{"formula": "HgCdSTe (11-20)", "sg": "R3m, rhombohedral", "case": "8.9 Å slab", "xc": "DFT (r2SCAN)", "electron affinity χ [eV]": 4.33}
{"formula": "AgRbF3", "sg": "I4/mcm, tetragonal", "xc": "DFT (r2SCAN)", "DOS within ~0.4 eV of EF [states/eV per atom]": 0.261}
{"formula": "SnCdO3", "sg": "Pnma, orthorhombic", "xc": "DFT (PBEsol)", "computed largest gap near EF [eV]": 0.831, "computed energy of the lowest unoccupied state relative to the highest occupied state [eV]": 0.831, "experimental value": "optical gap = 3.0 eV (at an unstated temperature)"}
{"formula": "V2ZrH4", "sg": "I41/a, tetragonal", "xc": "BLYP", "formation energy [eV per atom]": -0.34}
{"formula": "AlCsO2", "sg": "Fd-3m, cubic", "case": "neutral Al vacancy defect (Vac_Al), 32-atom simulation cell, with respect to the elemental phases", "xc": "DFT (PBEsol)", "remark": "doubtful: it includes the strain energy of another functional's geometry", "E_form [eV]": 12.64}
{"formula": "TaAlO4 (010)", "sg": "C2/c, monoclinic", "case": "15.0 Å slab", "xc": "DFT (PBEsol)", "computed energy gap [eV]": 3.04}
{"formula": "Al3InO6", "sg": "R3, rhombohedral", "case": "Ge incorporated on the Al sublattice (Ge_Al) (site 1 of 3), 1 out of 12", "xc": "SCAN", "remark": "doubtful: it includes the strain energy of another functional's geometry", "energy of substitution [eV]": 6.83}
{"formula": "Mo4SSe7", "sg": "P3m1, trigonal", "xc": "DFT (LDA)", "computed largest gap near EF [eV]": 0.608, "computed energy of the lowest unoccupied state relative to the highest occupied state [eV]": 0.608}
{"formula": "Al3InAs2Sb2", "sg": "Pm, monoclinic", "xc": "RPBE", "effective mass of electrons [m₀]": 0.14}
{"formula": "cubic ZrBaO3", "sg": "Pm-3m, cubic", "xc": "DFT (PBEsol)", "a-axis length [angstrom]": 4.191, "experimental value": "a = 4.193 Å (cubic perovskite)"}
{"formula": "Si2CGe", "sg": "Pmn21, orthorhombic", "xc": "PET-MAD-S 1.6 (machine-learned potential)", "cell volume per atom [Å^3/atom]": 14.7}
{"formula": "PbO", "sg": "Pmn21, orthorhombic", "xc": "PBE+D3(BJ)", "remark": "doubtful", "effective mass of electrons [m₀]": 0.27}
{"formula": "wurtzite HgS (11-20)", "case": "10.4 Å slab", "xc": "hybrid DFT (HSE06)", "remark": "doubtful: the cells may differ in a second way, such as a distortion that only some of them made, so their differences needn't come from the stated change", "computed direct band gap [eV]": 1.977, "experimental value": "bulk HgS (hexagonal, P3121): band gap = 2.0 eV (300 K)"}
{"formula": "Cu3InO2 (0001)", "sg": "R-3m, rhombohedral", "case": "6.5 Å slab", "xc": "RPBE", "computed energy gap [eV]": 0.93}
{"formula": "Sn2SSe3", "sg": "P21/m, monoclinic", "case": "free-standing 2D crystal, layer count 1", "xc": "r2SCAN+D3(BJ)", "remark": "doubtful", "electron affinity χ [eV]": 5.30}
{"formula": "W2S3Se", "sg": "P2/m, monoclinic", "case": "free-standing 2D crystal, layer count 1", "xc": "GLLB-SC", "effective mass of electrons [m₀]": 0.36}
{"formula": "Mo4S7Se", "sg": "P3m1", "case": "Sb substituting for Mo (site 3 of 4), 1 in 16", "xc": "PBE+D3(BJ)", "remark": "doubtful", "net spin magnetisation per cell [μB]": 0.378, "largest local magnetic moment (spin contribution) [μB]": 0.056}
{"formula": "cristobalite-type GeO2 (001)", "sg": "P41212, tetragonal", "case": "5.5 Å slab", "xc": "DFT (PBE)", "electron affinity χ [eV]": 5.99}
{"formula": "WSSe", "sg": "Cm, monoclinic", "case": "free-standing 2D crystal, 3 layers thick", "xc": "r2SCAN+D3(BJ)", "average nearest-neighbor distance [angstrom]": 2.444, "thickness d from the bottommost to the topmost atom [angstrom]": 16.28, "average interlayer distance d [angstrom]": 6.422}
{"formula": "BaO10", "sg": "P4/mcc", "xc": "PBE+D3(BJ)", "cell volume per atom [Å^3/atom]": 14.3}
{"formula": "V2Nb3N5 (010)", "sg": "Amm2, orthorhombic", "case": "21.4 Å slab", "xc": "DFT (PBE)", "DOS within ~0.2 eV of EF [states/eV per atom]": 0.304}
{"formula": "GaAlCo2Ag2O6", "sg": "Pmm2, orthorhombic", "xc": "DFT (PBE)", "remark": "not the ground state", "calculated density [g/cm3]": 6.232, "average nearest-neighbor distance [angstrom]": 2.002, "a-axis length [angstrom]": 3.352, "unit-cell parameter b [angstrom]": 3.846, "c [angstrom]": 10.88, "average bond length from Ga to its 5 closest atoms [angstrom]": 1.942}
{"formula": "InAlN2", "sg": "R3m", "case": "(11-20) surface, 9.9 Å film", "xc": "DFT (PBE)", "ionization potential (IP) [eV]": 5.17}
{"formula": "chalcopyrite ZnGeAs2", "sg": "I-42d, tetragonal", "case": "neutral Ge interstitial (Ge_i), 32-atom simulation cell, with respect to the elemental phases", "xc": "r2SCAN+D3(BJ)", "remark": "doubtful: it includes the strain energy of another functional's geometry", "E_form [eV]": 3.00}